Crystal	Symmetry	System	Functional	Result	expt.
Ta₄CoC₂	Cmcm	-	revTPSS	density 14.73 g/cm³; states at Fermi level 0.61 per eV per atom	-
Ca₄Bi₂O₉	P3̄c1	temperature: 300, grain: 20, mass of: Ca, mass: 24.3	Boltzmann equation in r2SCAN, with Ca's mass set to 24.3	mean lattice thermal conductivity in grains of 20 nm at 300 K by the Boltzmann equation in r2SCAN, with one element's mass changed 2.11 W/(m K)	-
inverse trirutile V₂WO₆	-	-	r2SCAN+U	volume 10.7 Å³/atom	volume 10.54 Å³/atom (diffraction)
CuAl3P2Se2	P-4m2	-	hybrid DFT (HSE06)	lattice thermal conductivity in its best direction at 300 K by the Boltzmann equation in HSE06 10.73 W/(m K)	-
Sc₂In₄O₉	P3̄c1	-	TASK	calculated band gap 4.14 eV	-
SrGeN	R-3m	-	r2SCAN+rVV10	shear modulus 17 GPa; Young's modulus 48 GPa	-
Sc₃Mg₂Zr (001)	P4/mmm	-	DFT (r2SCAN)	surface energy 0.98 J/m2	-
Fe₂GeO₅	P1̄	-	Boltzmann equation in r2SCAN+U	share of the lattice thermal conductivity that is tunnelling between modes at 300 K by the Boltzmann equation in r2SCAN+U 7.71 %; mean width of the phonons, as a share of their frequency, at 300 K by the Boltzmann equation in r2SCAN+U 1.88 %	-